HSE06 run on orthorhombic BeSiN2 (Pna21), Se substituting for N (site 2 of 2), 1 in 32 finished: calculated widest band gap in the vicinity of the Fermi level = 3.466 eV, calculated electronic gap between occupied and empty levels = 2.117 eV, total magnetic moment per cell = 1 Bohr magnetons, maximum site-projected spin moment = 0.106 Bohr magnetons
HSE06 run on CZTSe (No. 121), Zr_Sn, substitution level 1/5 finished: calculated widest band gap in the vicinity of the Fermi level = 1.005 eV, calculated electronic gap between occupied and empty levels = 1.005 eV [lab value: undoped Cu2ZnSnSe4 (I-4): band gap 1.0 eV (direct)]
HSE06 run on CuIn2AsS2 (I-4m2), Se substituting for S, 1 in 10 finished: calculated widest band gap in the vicinity of the Fermi level = 0.704 eV, calculated electronic gap between occupied and empty levels = 0.704 eV
HISS run on ZnC4H2O4 (C2/c) finished: calculated widest band gap in the vicinity of the Fermi level = 5.755 eV, calculated electronic gap between occupied and empty levels = 5.755 eV
HSE06 run on MgPb2S2Se (No. 156), Cl_Se, substitution level 1/4 finished: calculated widest band gap in the vicinity of the Fermi level = 0.557 eV, calculated electronic gap between occupied and empty levels = 0.000 eV
evGW0@r²SCAN run on sodalite-type tetracalcium trialuminate, As_O (3-fold site), substitution level 1/26 finished: calculated widest band gap in the vicinity of the Fermi level = 3.730 eV, calculated electronic gap between occupied and empty levels = 3.730 eV
DD-PBE0 run on Cs2PSe5 (No. 2), Te_P, substitution level 1/4 (remark: doubtful) finished: calculated widest band gap in the vicinity of the Fermi level = 1.350 eV
r²SCAN+SOC run on Zn3S2Se (No. 186), Cd_Zn (next to 3 S and 1 Se), substitution level 1/24 finished: calculated widest band gap in the vicinity of the Fermi level = 2.046 eV, calculated electronic gap between occupied and empty levels = 2.046 eV
HSE06 run on Ca2LuSbO6 (R-3), neutral O vacancy, 40-atom cell finished: calculated widest band gap in the vicinity of the Fermi level = 3.751 eV, calculated electronic gap between occupied and empty levels = 3.751 eV
HSE06 run on KTeOF3 (No. 4), In_Te, 25% In-doped (remark: doubtful) finished: calculated widest band gap in the vicinity of the Fermi level = 3.550 eV
HISS run on Ca2CrPO7 (Cm) (remark: doubtful) finished: calculated widest band gap in the vicinity of the Fermi level = 3.360 eV
r2SCAN run on n = 3 Ruddlesden–Popper Sr4Ti3O10, Ga_Ti (site 2 of 2), 16.7% Ga-doped (remark: doubtful: the moment doesn't fit the electron count, so bands are partly filled on this k-mesh) finished: calculated widest band gap in the vicinity of the Fermi level = 2.207 eV, calculated electronic gap between occupied and empty levels = 0.000 eV [lab value: Sr4Ti3O10 (I4/mmm): band gap 3.39 eV (film, 49.3 nm, in the basal plane, ellipsometry and reflectivity)]
HSE06 run on In2Sn3S7 (No. 11), neutral v_Sn (site 2 of 3), 48 atoms per supercell finished: calculated widest band gap in the vicinity of the Fermi level = 0.665 eV, calculated electronic gap between occupied and empty levels = 0.665 eV
LDA run on Hg3Te2Cl2 (No. 199) finished: calculated widest band gap in the vicinity of the Fermi level = 1.946 eV, calculated electronic gap between occupied and empty levels = 1.946 eV [lab value: band gap 3.0 eV]
r2SCAN run on In2Al3BAs6 (No. 8), Si_In (site 2 of 2), substitution level 1/6 finished: calculated widest band gap in the vicinity of the Fermi level = 0.801 eV, calculated electronic gap between occupied and empty levels = 0.000 eV
HSE06 run on Ga3Al2B3P8 (No. 16) finished: calculated widest band gap in the vicinity of the Fermi level = 1.583 eV, calculated electronic gap between occupied and empty levels = 1.583 eV